tantalum pentoxide (Cmmm), Cmmm starting structure by DFT-r2SCAN => volume 13.8 Å³/atom; vs experiment: Ta2O5 (Pmmm): volume 12.73 Å³/atom (diffraction)
YTlO3 (R32) by DFT-PBE => energy of formation -2.04 eV/atom
Fe5Rh4Cu (P4/m) by MACE-MPA-0 (machine-learned potential) (remark: without LO-TO splitting) => top optical phonon 235 cm-1
Y2Zr2O7 (Fd-3m), -1.6% biaxial strain in the (001) plane by DFT-PBEsol => theoretical smallest direct gap 2.623 eV
RuNi (R-3m) by DFT-PBEsol => volume 12.1 Å³/atom
titanium phosphide (P6_3/mmc) by DFT (LDA) => volume 15.0 Å³/atom
Ge3SSeTe (I4mm) by HSE06@PBE => theoretical band gap 0.37 eV
sodium chromite (C2/m) by LDA+U => largest spin moment on one atom 2.953 μB
gallium phosphide (P6_3mc), keeping the GaAs lattice by PET-MAD-S 1.6+D3(BJ) (machine-learned potential) => elastic constant C44 39.19 GPa, Poisson's ratio (Hill average) 0.146, longitudinal speed of sound in a polycrystal 5.438 km/s, transverse speed of sound in a polycrystal 3.502 km/s, elastic Debye temperature 405.7 K; vs experiment: unstrained GaP (F-43m): Poisson's ratio 0.31 (single crystal), longitudinal speed of sound 6.32 km/s (298 K), transverse speed of sound 3.75 km/s, Debye temperature 446 K (300 K)
MgCu2-type ZrV2 by DFT-r2SCAN => volume 16.4 Å³/atom; vs experiment: volume 17.01 Å³/atom (diffraction)
sodium carbonate (C2/m), +1.5% (001) biaxial strain, out-of-plane dimension fixed by PBEsol+D3(BJ) => mean electron mass 0.62 m_e
HfZr2MoF12 (R-3m) by DFT-PBEsol => density of states within about 0.4 eV of the Fermi level 0.602 states/eV per atom